Calculated properties

Crystal & Symmetry & Case & Theory & Remark & Result & measured \\
\hline
AsInO3 & Pna21 & - & SCAN+rVV10 & doubtful & directionally averaged hole effective mass (harmonic mean) 1.683 m₀ & - \\
Cr$_{2}$CSn & P6$_{3}$/mmc, hexagonal & - & GGA-PBEsol & - & V/N 12.5 A^3/atom & - \\
Ta$_{2}$W$_{2}$Mo & I4mm, tetragonal & - & LDA & - & N(E) within ~0.2 eV of E$_{F}$ 0.489 states/eV per atom & - \\
Ba2Mg2Se3S & Pmm2 & - & GGA-PBEsol & - & E$_{f}$ -1.69 eV atom⁻¹ & - \\
Heusler LiRh$_{2}$Si & - & - & r²SCAN & - & lowest zone-center optical phonon frequency (negative if imaginary) 230.0 cm^-1 & - \\
ZrSn$_{2}$S$_{4}$Se$_{2}$ & Cm, monoclinic & +0.75% biaxial strain in the (010) plane & HSE06+D3(BJ) & - & computed bandgap 1.00 eV & - \\
MgCd$_{2}$ZnSe$_{4}$ & R3m, rhombohedral & - & GGA-PBEsol & - & compression modulus 53 GPa & - \\
Rb2AcBiS4 & P2/m & at 2 GPa & DD-RSH-CAM & - & computed bandgap 3.13 eV & - \\
V$_{2}$TiSiC$_{4}$ & P3m1, trigonal & - & HSE06 & - & V/N 11.3 A^3/atom & - \\
VTa3 & P4/mmm & - & HSE06 & - & V/N 17.0 A^3/atom & - \\
V$_{2}$Ru$_{3}$ & I4/mmm, tetragonal & - & PET-OMat-S (machine-learned potential) & - & lowest zone-center optical phonon frequency (negative if imaginary) 70.69 cm^-1 & - \\
β-HgS & F-43m, cubic & - & LDA & - & E$_{f}$ -0.28 eV atom⁻¹ & formation enthalpy = -53.6 kJ/mol (metacinnabar, 298.15 K) \\
Lu$_{2}$NS & P6$_{3}$/mmc, hexagonal & - & r²SCAN & - & E$_{f}$ -2.07 eV atom⁻¹ & - \\
MgLaNO & Pmc21 & - & GGA-PBEsol & doubtful & mean electronic dielectric constant ε$_{∞}$ 5.765; n$_{avg}$ (long-wavelength limit, mean over directions) 2.401 & - \\
Mg2Cd2ZnTe5 & I-4m2 & - & MVS & - & directionally averaged hole effective mass (harmonic mean) 0.406 m₀ & - \\
PbSWO$_{6}$ & P3, trigonal & - & r²SCAN & - & E$_{f}$ -1.74 eV atom⁻¹ & - \\
FeIn$_{3}$ & P4$_{2}$/mnm, tetragonal & - & GGA-PBEsol & - & modulus of rigidity (Hill average) 50.54 GPa; VRH Young's modulus 127.3 GPa; elastic stiffness coefficient c$_{11}$ 151.7 GPa; elastic stiffness coefficient c$_{12}$ 59.16 GPa; elastic stiffness coefficient c$_{13}$ 64.90 GPa & - \\
MoSiGe & P3212 & - & LAK & doubtful: the gap is so narrow that the bands may be inverted & conduction-band effective mass 0.46 m₀ & - \\
Hg3MgZn3Se7 & P1 & - & PET-OMat-S (machine-learned potential) & - & V/N 26.9 A^3/atom & - \\
PbPtO4 & I41md & - & r2SCAN+rVV10 & doubtful & conduction-band effective mass 0.34 m₀ & - \\
CaMg$_{5}$As$_{4}$ & P-3m1, trigonal & - & optB88-vdW & - & compression modulus 52 GPa & - \\
SnPbGe$_{2}$Te$_{6}$ & P312, trigonal & - & r2SCAN+rVV10 & - & E$_{f}$ -0.18 eV atom⁻¹ & - \\
Ga$_{3}$B$_{4}$P$_{7}$ & I-4m2, tetragonal & at 6 GPa & r²SCAN & - & lowest zone-center optical phonon frequency (negative if imaginary) 85.80 cm^-1 & - \\
HgPbF$_{6}$ & R-3, rhombohedral & - & PBEsol+D3 & - & computed smallest direct gap 1.280 eV & - \\
BaRu$_{2}$SiP & I4mm, tetragonal & - & AM05 & - & N(E) within ~0.2 eV of E$_{F}$ 0.404 states/eV per atom & - \\
LaYV2O8 & I-4m2 & - & r²SCAN & - & E$_{f}$ -3.32 eV atom⁻¹ & - \\
Ca$_{2}$RhCuGa & Imm2, orthorhombic & - & AM05 & - & N(E) within ~0.2 eV of E$_{F}$ 0.505 states/eV per atom & - \\
SnBrI$_{3}$ & P2$_{1}$, monoclinic & at 3 GPa & rVV10 & - & V/N 35.9 A^3/atom & - \\
PbCl$_{2}$ & P2$_{1}$/m, monoclinic & - & GGA-PBEsol & - & lowest zone-center optical phonon frequency (negative if imaginary) 40.36 cm^-1 & - \\
Al2ZrN2 & R-3m & on the lattice of Sc2ZrN2 & r2SCAN+rVV10 & - & N(E) within ~0.2 eV of E$_{F}$ 0.195 states/eV per atom & - \\
In$_{4}$AlGaP$_{2}$As$_{4}$ & Cm, monoclinic & - & GGA-PBEsol & - & compression modulus 63 GPa & - \\
AlB2-type MgB$_{2}$ & - & -1.5% uniaxial strain along [11-20] & PET-OMAD-S (machine-learned potential) & - & V/N 9.4 A^3/atom & unstrained MgB2 (P6/mmm): volume = 9.68 Å³/atom (diffraction) \\